DFT results

Q: What does DFT-HSE06 give for GaNiW4S8 (F-43m)?
A: The DOS within ~0.4 eV of E_F is 0.387 states/eV per atom.

Task: estimate the DFT-r2SCAN result for MnMoAs (P-43m) (+1.5% [110] uniaxial strain, lateral dimensions fixed).
Answer: DOS within ~0.4 eV of E_F 0.409 states/eV per atom, E_strain 3.041 meV/atom and axial stress under uniaxial loading (tensile positive) 4.164 GPa

Task: estimate the DFT-PBEsol result for HgAgNi8La4Sb6 (I-42m).
Answer: DOS within ~0.4 eV of E_F 0.572 states/eV per atom

Q: What does MS0 give for Cu2AgO4 (Imma) (-1% (010) biaxial strain)?
A: The DOS within ~0.4 eV of E_F is 0.413 states/eV per atom.

Task: estimate the r2SCAN+rVV10 result for Mo3NbSe6Te2 (P3m1) (remark: doubtful: the average over energy may be far from the value at the Fermi level itself, and can even change the other way).
Answer: DOS within ~0.4 eV of E_F 0.256 states/eV per atom

Task: estimate the r2SCAN+SOC result for ordered Si1.5Sn0.5C (P3m1) (under 4 GPa pressure).
Answer: DOS within ~0.4 eV of E_F 0.112 states/eV per atom

Task: estimate the DFT-r2SCAN result for Ag5Cu2Au (P1).
Answer: DOS within ~0.4 eV of E_F 0.263 states/eV per atom and energy relative to the ordered Pmm2 structure 12.68 meV/atom

Q: What does DFT-HSE06 give for Mo2VZrN4 (P2/m) (P2/m site ordering, fraction of unlike pairs = 22%)?
A: The DOS within ~0.4 eV of E_F is 0.318 states/eV per atom.

Task: estimate the AM05 result for Cr3Ta4C7 (R3) (↑↑↓).
Answer: DOS within ~0.4 eV of E_F 0.551 states/eV per atom, spin polarization near the Fermi level 3.30 % and largest local magnetic moment (spin contribution) 1.033 μ_B

Task: estimate the BEEF-vdW result for CrV2CN2 (Fmmm) (-0.5% biaxial strain in the (001) plane).
Answer: DOS within ~0.4 eV of E_F 0.717 states/eV per atom and largest local magnetic moment (spin contribution) 1.462 μ_B

Q: What does DFT (LDA) give for Sn3Si3C4Ge2 (Cm) (+1.6% (001) biaxial strain)?
A: The DOS within ~0.4 eV of E_F is 0.118 states/eV per atom.

Task: estimate the DFT (LDA) result for InSb (Cmcm) (+1% biaxial strain in the (100) plane).
Answer: DOS within ~0.4 eV of E_F 0.399 states/eV per atom, E_strain 2.033 meV/atom and average in-plane normal stress (+ tensile, − compressive) 1.115 GPa

Task: estimate the DFT-r2SCAN result for Sc4PSeS2 (Imma) (Imma site ordering, fraction of unlike pairs = 62%).
Answer: DOS within ~0.4 eV of E_F 0.460 states/eV per atom and energy relative to the ordered P2/m structure 15.00 meV/atom

Q: What does DFT-PBEsol give for Al12NiCo (P-1) (+2.4% [001] uniaxial strain, lateral dimensions fixed)?
A: The DOS within ~0.4 eV of E_F is 0.408 states/eV per atom, the E_strain is 3.287 meV/atom and the axial stress under uniaxial loading (tensile positive) is 2.717 GPa.

Q: What does BEEF-vdW give for CuFe3 (Pmm2)?
A: The DOS within ~0.4 eV of E_F is 1.018 states/eV per atom, the spin polarization near the Fermi level is -29.06 % and the largest local magnetic moment (spin contribution) is 2.360 μ_B.

Q: What does DFT-PBEsol give for TiLa3Sb5 (P63/mcm) (remark: doubtful: the k-mesh, or the interpolation on it, may be too coarse)?
A: The DOS within ~0.4 eV of E_F is 0.456 states/eV per atom.

Task: estimate the DFT (LDA) result for Ta4ReTe10 (Cm).
Answer: DOS within ~0.4 eV of E_F 0.528 states/eV per atom

Task: estimate the DFT-r2SCAN result for Cu10Ag4PtNi (Pm) (uniaxially strained by -1.5% along [001]).
Answer: DOS within ~0.4 eV of E_F 0.371 states/eV per atom, E_strain 1.662 meV/atom and axial stress under uniaxial loading (tensile positive) -2.664 GPa

Q: What does MS0 give for HfNi6Ge6 (P6/mmm)?
A: The DOS within ~0.4 eV of E_F is 0.570 states/eV per atom.

Q: What does DFT-PBEsol give for Cu7ScO12 (Im-3) (+1.5% (110) biaxial strain)?
A: The DOS within ~0.4 eV of E_F is 0.451 states/eV per atom, the E_strain is 3.248 meV/atom and the average in-plane normal stress (+ tensile, − compressive) is 4.181 GPa.

Task: estimate the DFT-r2SCAN result for CdAlAg10 (C2/m) (-1.5% (010) biaxial strain).
Answer: DOS within ~0.4 eV of E_F 0.264 states/eV per atom, E_strain 3.571 meV/atom and average in-plane normal stress (+ tensile, − compressive) -2.320 GPa

Q: What does DFT-PBEsol give for PtMn (P4/mmm) (remark: doubtful: the run may have ended in a false, metastable or unconverged electronic or spin state)?
A: The DOS within ~0.4 eV of E_F is 0.650 states/eV per atom and the largest local magnetic moment (spin contribution) is 3.351 μ_B.
Experiment gives PtMn (P4/mmm) an ordered moment of 4.3 μB (powder, for Mn, 295 K, neutron diffraction).

Q: What does DFT (LDA) give for NbZr2CrN4 (I-4m2) (ferromagnetic order)?
A: The DOS within ~0.4 eV of E_F is 0.435 states/eV per atom, the spin polarization near the Fermi level is 18.05 % and the largest local magnetic moment (spin contribution) is 2.641 μ_B.

Q: What does vdW-DF-cx give for Ag4Mg6Ba (P-6m2) (applied [11-20]–[0001] shear of +4.5%)?
A: The DOS within ~0.4 eV of E_F is 0.530 states/eV per atom, the E_strain is 2.416 meV/atom and the shear stress is 0.870 GPa.